Calculations on rhombohedral germanium telluride (-0.8% (0001) biaxial strain) with DFT-HSE06 yield a calculated band gap of 0.5 eV. In the lab, unstrained GeTe (R3m) shows an optical gap of 0.8 eV (crystalline, approximate absorption edge, probably Burstein-shifted above the true gap). Calculations on GeSn5N8 (Pm) (+3% biaxial strain in the (001) plane, other dimensions held) with revPBE+D3(BJ) (remark: doubtful: it includes the strain energy of another functional's geometry) yield a strain-induced change in total energy of 35.35 meV atom⁻¹. Calculations on WNbS₂Te₂ (P3m1, #156) with PBE+D3(BJ) yield a ρ of 7.777 g/cm³, a mean nearest-neighbour (NN) spacing of 2.548 angstrom, a lattice parameter along the a axis of 3.393 angstrom, a length of lattice vector c of 12.77 angstrom and an average nearest-neighbor distance at the 3-coordinate Nb site of 2.452 angstrom. With PET-MAD-S 1.6 (machine-learned potential), we obtain for β-Sn3N4 (P63/m) a G_VRH of 33.55 GPa, an E_VRH of 91.79 GPa, an elastic tensor component C11 of 149.9 GPa, an elastic tensor component C12 of 106.5 GPa, an elastic tensor component C13 of 71.02 GPa and an elastic tensor component C33 of 257.4 GPa. Experiment gives Sn3N4 (γ, spinel, Fd-3m) a shear modulus of 64 GPa (nanoindentation). With PBE+U, we obtain for BaCd₂Cr₆O₁₂ (P6̄, #174) a lattice parameter along the a axis of 9.450 angstrom and a length of lattice vector c of 3.067 angstrom. With DFT (LDA), we obtain for manganese phosphorus trisulfide (C2/m, #12) (uniaxial strain ε = +0.75% along [010]) a maximum site-projected spin moment of 4.334 μB. When unstrained MnPS3 (C2/m) is measured, the ordered moment is 4.43 μB (for Mn, by neutron diffraction). With DFT-PBEsol, we obtain for Pb₂Si₂CGe₃ (Amm2, #38) a N(E) within ~0.2 eV of E_F of 0.312 states/eV per atom. With PBE+D3(BJ), we obtain for hexagonal sodium antimonide (P6₃/mmc, #194) (-0.75% (0001) biaxial strain) (remark: without LO-TO splitting) a top zone-centre optical mode of 210 cm^-1. Calculations on MgZnO2 (P-6m2) with DFT-PBE yield a calculated lowest direct band-gap energy E_dir of 2.052 eV. Measurements on MgZnO2 (alloy, P63mc) find a band gap of 4.5 eV (film). With SevenNet-l3i5 (machine-learned potential), we obtain for Ti2Nb3CrN6 (P3m1) a mean atomic volume of 10 Å³ per atom. With DFT-r2SCAN, we obtain for MgCdHgSe3 (P3m1) (-0.8% biaxial strain in the (11-20) plane) a mean atomic volume of 28 Å³ per atom. With HSE06@PBE, we obtain for InAl₃Sb₄ (Pm, #6) (under 0.5 GPa pressure) a calculated band gap of 1.3 eV. Calculations on BaCaTi₂O₆ (Imm2, #44) (-1% (001) biaxial strain) with DFT-PBEsol yield a distance from O to its farthest first-shell neighbor of 1.952 angstrom and an ε_⊥ (normal to the (001) plane) of 0.752 %. With PBE+D3(BJ), we obtain for HfTiS4 (P2/m) a lattice parameter along the a axis of 5.635 angstrom, a lattice parameter b of 3.488 angstrom, a length of lattice vector c of 6.040 angstrom, a ρ of 4.960 g/cm³, a mean nearest-neighbour (NN) spacing of 2.449 angstrom and a conventional unit-cell parameter β of 90.06 deg. With DFT-PBE, we obtain for NiFe (Cm, #8) (-1% (001) biaxial strain) a N(E) within ~0.2 eV of E_F of 0.803 states/eV per atom, a spin polarization near E_F of -58.54 %, a maximum site-projected spin moment of 2.688 μB, a strain-induced change in total energy of 1.965 meV atom⁻¹ and a mean biaxial stress (tension positive) of -2.575 GPa. When unstrained NiFe (alloy, Fm-3m) is measured, the ordered moment is 2.6 μB (for Fe, neutron diffuse scattering). Calculations on α-gallium(III) oxide (+3% (0001) biaxial strain) with DFT-PBEsol yield an ε_⊥ (normal to the (0001) plane) of -2.205 %. Calculations on YVCoAg (Amm2, #38) with DFT-PBE yield a calculated band gap of 0.0 eV. Calculations on zirconium disulfide (P4₂/nmc, #137) with DFT-PBE yield a frequency of the lowest Γ-point optical mode (negative values denote imaginary frequencies) of -64.30 cm^-1. Calculations on ZrNbN₂ (P4/mmm, #123) (uniaxial strain ε = +1% along [001]) with DFT-PBEsol yield a N(E) within ~0.2 eV of E_F of 0.439 states/eV per atom, a strain-induced change in total energy of 1.636 meV atom⁻¹ and a uniaxial stress (+ tensile, − compressive) of 5.556 GPa. Calculations on AgCu₃O₂ (R3̄m, #166) with MACE-MPA-0+D3(BJ) (machine-learned potential) yield a frequency of the lowest Γ-point optical mode (negative values denote imaginary frequencies) of 46.17 cm^-1. With rev-vdW-DF2, we obtain for TaSbCl (P3m1) a N(E) within ~0.2 eV of E_F of 0.436 states/eV per atom and an average band velocity magnitude at E_F of 5.225 10⁵ m/s. With DFT-PBEsol, we obtain for TiNbC₂ (P4/mmm, #123) ((001) in-plane biaxial strain of +4.5%, no out-of-plane cell relaxation) a N(E) within ~0.2 eV of E_F of 0.355 states/eV per atom, an average band velocity magnitude at E_F of 6.064 10⁵ m/s, a strain-induced change in total energy of 85.46 meV atom⁻¹ and a mean biaxial stress (tension positive) of 25.85 GPa. Calculations on B1 lanthanum phosphide (sheared by +3.6% between the [110] and [001] axes) with DFT-PBEsol yield a strain-induced change in total energy of 3.484 meV atom⁻¹ and a τ of 1.167 GPa. With DFT-r2SCAN, we obtain for Au2Pb (Fd-3m) a lattice parameter along the a axis of 8.047 angstrom, a ρ of 15.32 g/cm³, a mean nearest-neighbour (NN) spacing of 3.009 angstrom, a shortest Pb–X distance (X in the first shell) of 3.336 angstrom and a distance from Pb to its farthest first-shell neighbor of 3.485 angstrom. As measured, Au2Pb (Fd-3m) has a = 7.92 Å (fcc).